DFT results

With DFT (r2SCAN), we obtain for monoclinic Ga2AlBAs4 in Cm a mean atomic volume of 20.4 A^3/atom.
With PW91, we obtain for rhombohedral Sc2LuAlO6 in R3 a calculated VBM–CBM gap of 4.37 eV.
Calculations on wurtzite MgO in P63mc with GW (G0W0@PBEsol) yield a calculated VBM–CBM gap of 5.68 eV. In experiments on MgO (Fm-3m), the band gap is 7.8 eV (direct).
Calculations on InP in R-3m with DFT-PBE yield a mean atomic volume of 26.6 A^3/atom. Experiment gives InP (F-43m) a volume of 25.41 Å³/atom (diffraction).
Calculations on AlB2-type MgB2 (+4.5% uniaxial strain along [1-100]) with DFT (r2SCAN) yield a lowest ω_opt(Γ) (< 0 if imaginary) of 315.1 cm⁻¹.
Calculations on tetragonal LaBiAl2O6 in P42/mcm with DFT-PBE yield a directionally averaged hole effective mass (harmonic mean) of 1.178 m_e and an energy relative to the I-42m ordering of 2.330 meV atom⁻¹.
With PET-OMat-S (machine-learned potential), we obtain for monoclinic InGa4AlN6 in Cm (remark: without LO-TO splitting) a highest Γ-point phonon frequency of 686 cm⁻¹.
With DFT-PBEsol, we obtain for tetragonal Sr2TiRuO6 in P4/mmm (at 2 GPa) (remark: doubtful) a spin polarisation of the electronic states near the Fermi level of 20.67 % and a maximum local spin moment of 0.392 μB.
With DFT-PBE, we obtain for tetragonal TlGaTeSe in P4/mbm an electron effective mass m* of 0.40 m_e.
Calculations on hexagonal LiC in P63/mmc with WC (remark: doubtful) yield an electronic DOS in a window of about ±0.2 eV centered on the Fermi energy of 0.440 states/eV per atom.
Calculations on Hf5CuSn3 in P63/mcm (-1% biaxial strain in the (0001) plane) with DFT-PBEsol yield a mean atomic volume of 19.6 A^3/atom.
With DFT-PBEsol, we obtain for Cu6Sn5 in C2/c (+2% biaxial strain in the (001) plane) a lattice parameter along the a axis of 11.11 Å, a lattice parameter b of 7.406 Å, a c-axis length of 9.618 Å, a ρ of 8.282 g cm⁻³, a mean nearest-neighbour distance of 2.598 Å and a shortest Sn nearest-neighbour distance of 2.632 Å. Experiment gives Cu6Sn5 (C2/c) a = 11.022, b = 7.282, c = 9.827 Å (on the paper's own axes). Experiment gives unstrained Cu6Sn5 (phase not stated) a density of 8.28 g/cm³ (298 K).
With PET-OMat-S (machine-learned potential), we obtain for tetragonal YAlAs2 in P4/mmm an enthalpy of formation of -0.71 eV per atom.
With DFT-PBEsol, we obtain for tetragonal ZrTaC2 in P4/mmm a Debye temperature from elastic constants of 644.2 K.
With DFT-PBEsol, we obtain for cubic LiReO4 in Fd-3m a directionally averaged hole effective mass (harmonic mean) of 2.582 m_e.
Calculations on ZnMnNiO4 in Imma with DFT-PBE (remark: doubtful) yield a maximum local spin moment of 2.343 μB.
With EAM (force field), we obtain for trigonal Co3Ni2Ag in P-3m1 a VRH shear modulus G of 46.91 GPa, a Young's modulus (Voigt–Reuss–Hill average) of 126.7 GPa, a C11 of 222.7 GPa, a C12 of 108.7 GPa, a C13 of 88.50 GPa and a C33 of 256.2 GPa.
Calculations on SiSn in Imm2 with SevenNet-0 (machine-learned potential) yield a Debye temperature from elastic constants of 216.0 K.
Calculations on orthorhombic Ag2ClI in Amm2 with DFT (LDA) yield an enthalpy of formation of -0.41 eV per atom.
With PET-MAD-S 1.6+D3(BJ) (machine-learned potential), we obtain for orthorhombic AlB3P4 in Imm2 (remark: doubtful: it relaxed to a cell whose proportions differ from the given one's by over 8%) a mean atomic volume of 18.0 A^3/atom.
Calculations on Hf3ZrTi2N6 in Pm (-0.75% biaxial strain in the (001) plane) with DFT-PBE yield an electronic DOS in a window of about ±0.4 eV centered on the Fermi energy of 0.367 states/eV per atom, a ΔE vs. the undeformed cell of 1.863 meV atom⁻¹ and an average of the two in-plane principal stresses (tension taken as positive) of -3.520 GPa.
With DFT-PBEsol, we obtain for tetragonal Sr2TiSnO6 in I4/m a mean atomic volume of 12.7 A^3/atom.
Calculations on orthorhombic ScNbP2 in Pmc21 with DFT-PBEsol yield a mean atomic volume of 15.5 A^3/atom.
Calculations on a 2D sheet of CdF2 (+1.6% uniaxial strain along a shortest lattice vector) with DFT (r2SCAN) yield a calculated VBM–CBM gap of 4.55 eV.
With DFT (LDA), we obtain for cubic NbRu2Mn in Fm-3m a net spin moment of 1.00 Bohr magnetons per atom.
With DFT (LDA), we obtain for a 2D sheet of Hf4S4Te3Se (on the lattice of Ti4S4Te3Se) an electronic DOS in a window of about ±0.2 eV centered on the Fermi energy of 0.290 states/eV per atom.
With DFT-PBE, we obtain for monoclinic TiPt2CoSi4 in Pm (+0.75% uniaxial strain along [010]) a lattice parameter along the a axis of 5.444 Å, a lattice parameter b of 3.517 Å, a c-axis length of 6.138 Å, a ρ of 8.609 g cm⁻³, a mean nearest-neighbour distance of 2.406 Å and a shortest Co nearest-neighbour distance of 2.329 Å.
Calculations on MgH2 in Pa-3 with DFT (r2SCAN) yield an energy relative to the Pbcn phase of 34.66 meV atom⁻¹.
With SevenNet-0 (machine-learned potential), we obtain for rhombohedral PbCdSeTe in R3m an enthalpy of formation of -0.46 eV per atom.
With LAK, we obtain for trigonal In3PAsSb in P3m1 a calculated VBM–CBM gap of 0.00 eV.
Calculations on hexagonal ZrMnSn in P-62m with DFT-PBE yield an enthalpy of formation of -0.26 eV per atom.
Calculations on V3Ni in Pm-3n with optB86b-vdW yield a calculated VBM–CBM gap of 0.00 eV. Experiment gives it a band gap of 0 eV (A15, a metal, no gap).